Calculated properties

MEAM (force field) predicts that tetragonal Pd3Ni5 (space group I4/mmm) (ε_biax = +1% in the (001) plane) has a V/N of 12.7 Å^3/atom.
PBE+D3(BJ) predicts that tetragonal ScLuO2I2 (space group P4mm) has a V/N of 21.3 Å^3/atom.
r2SCAN gives tetragonal BiAlCa4 (space group P4mm) a V/N of 33.2 Å^3/atom.
PBEsol gives monoclinic PdPt3GeSi3 (space group Pm) a V/N of 15.1 Å^3/atom.
LDA gives LiCo2S4 (space group Fd-3m) a V/N of 14.7 Å^3/atom.
PBEsol gives Pb2CuO3 (space group Immm) a V/N of 14.8 Å^3/atom.
r2SCAN predicts that tetragonal V4HfN5 (space group I4/m) has a V/N of 9.4 Å^3/atom.
PBEsol predicts that ZnIn2Se4 (space group I-4) (-2% biaxial strain in the (001) plane) has a V/N of 26.5 Å^3/atom. As measured, unstrained ZnIn2Se4 (I-4) has a volume of 26.60 Å³/atom (diffraction).
r2SCAN predicts that cinnabar-phase cadmium(II) telluride has a V/N of 31.5 Å^3/atom. Experimentally, CdTe (F-43m) has a volume of 34.01 Å³/atom (diffraction).
PBE gives AuCu3-type Sn3Y (space group Pm-3m) a V/N of 26.4 Å^3/atom.
r2SCAN predicts that Hf6O (space group P-31c) (+1% biaxial strain in the (0001) plane) has a V/N of 19.7 Å^3/atom.
PBE gives cubic ZnAgCd2 (space group Fm-3m) a V/N of 19.1 Å^3/atom.
PET-OMat-S (machine-learned potential) gives TiC (space group P63mc) a V/N of 12.0 Å^3/atom. When TiC (Fm-3m) is measured, the volume is 10.13 Å³/atom (diffraction).
PBEsol gives rhombohedral Ir3La (space group R-3m) (at 12 GPa) a V/N of 17.3 Å^3/atom.
PBEsol predicts that orthorhombic Li3PAs2Cl2 (space group Fmm2) (at 3 GPa) has a V/N of 17.1 Å^3/atom.
PBE gives tetragonal SnSi3 (space group P-4m2) a V/N of 23.9 Å^3/atom.